DFT results

Compound, Space group, Case, Method, Remark, "Calculated direct gap Eg,dir [eV]", experiment
B2NP, "P3m1, #156", "(11-20) surface, 7.2 Å film", HSE06, -, 1.974, -
GaS (gallium(II) sulfide), "P-6m2, #187", -, HSE06@PBE, -, 2.658, "GaS (P63/mmc): smallest direct gap 2.79 eV (powder, diffuse reflectance)"
Li3AgCl3Br, "I4mm, #107", "(100) surface, 5.2 Å film", PBEsol, -, 3.730, -
ZnSiSb2, "R3m, #160", "(11-20) surface, 8.6 Å film", PBE, doubtful: the gap is so narrow that the bands may be crossed or inverted, 0.414, -
YScIn2N4, "Cm, #8", "(010) surface, 6.6 Å film", r2SCAN, -, 0.534, -
Al2SeS, R3m, "sheet, 3 layers", optB88-vdW, -, 2.477, -
Ga3As2Sb, "Imm2, #44", "(010) surface, 18.5 Å film", revPBE, -, 0.357, -
ZrS2, Pca21, "(100) surface, 12.8 Å film", PBEsol, -, 1.251, -
BaAg2SnS4, "I222, #23", "(010) surface, 7.1 Å film", HSEsol, -, 2.687, -
In2AlAs3, "Imm2, #44", -, HSE06@PBE, -, 1.072, -
GeBi2Te4, "R-3m, #166", "atomically thin sheet, 1 layer", rev-vdW-DF2, -, 1.151, bulk GeBi2Te4 (R-3m): band gap 0.2 eV
phenacite-type germanium(IV) nitride, -, "(0001) surface, 4.6 Å film", HSE06@PBE, -, 1.518, -
SnGeO4, "P21/c, #14", "(010) surface, 9.8 Å film", HSE06@PBE, -, 2.791, -
ZnSiN2 (zinc silicon nitride), "P3m1, #156", "(11-20) surface, 7.6 Å film", HSE06@PBE, -, 2.514, -
Ga3Al2P4As, "R3m, #160", "(11-20) surface, 7.9 Å film", HSE06, -, 2.297, -
matlockite (PbFCl), -, "(100) surface, 4.0 Å film", LDA, -, 3.763, "bulk PbFCl (P4/nmm): optical gap 4.59 eV (single crystal, transmission edge)"
hexagonal La2O2S, P-3m1, "(11-20) surface, 10.2 Å film", PBEsol, -, 2.528, -
SnSe2 (tin(IV) selenide), "I-42d, #122", "(110) surface, 22.3 Å film", HSE06@PBE, -, 1.963, bulk SnSe2 (P-3m1): smallest direct gap 1.62 eV (optical measurement)
InGaS2, "Pmn21, #31", "(100) surface, 9.4 Å film", PBE, -, 1.346, -
ScCuS2, "P3m1, #156", -, PBE, -, 1.511, smallest direct gap 2.3 eV (optical absorption)
SnSSe, "P3m1, #156", "atomically thin sheet, 2 layers", PBE+D3, -, 1.209, -
Al2B3P5, "Cm, #8", "(010) surface, 3.4 Å film", LDA, -, 1.607, -
As2Se3 (arsenic selenide), "C2/m, #12", "atomically thin sheet, 2 layers", PBE0@PBE, -, 1.800, "bulk As2Se3 (phase not stated): smallest direct gap 2.0 eV (single crystal, 300 K, optical absorption)"
Bi3SbTe6, "Cm, #8", "atomically thin sheet, 1 layer", PBE+D3(BJ), -, 1.154, -